## cubic tungstic oxide, biaxially strained by -1% in the (110) plane
PET-OMAD-S (machine-learned potential) results
volume: 14 Å³ per atom
observed: unstrained WO3 (P21/c): volume = 13.24 Å³/atom (diffraction)

## Zn2AsBr (space group R3m, No. 160), ε_[11-20] = +2.25%, uniaxial
vdW-DF results
energy relative to the unstrained cell: 1.712 meV/atom
uniaxial stress, positive in tension: 0.992 GPa

## BaSr2Ti2SnO9 (space group P3m1, No. 156), biaxially strained by +3% in the (11-20) plane
rSCAN results
mean electron mass: 1.51 electron masses

## AlIn3N4 (space group Pm-3m, No. 221)
PBEsol results
volume: 12 Å³ per atom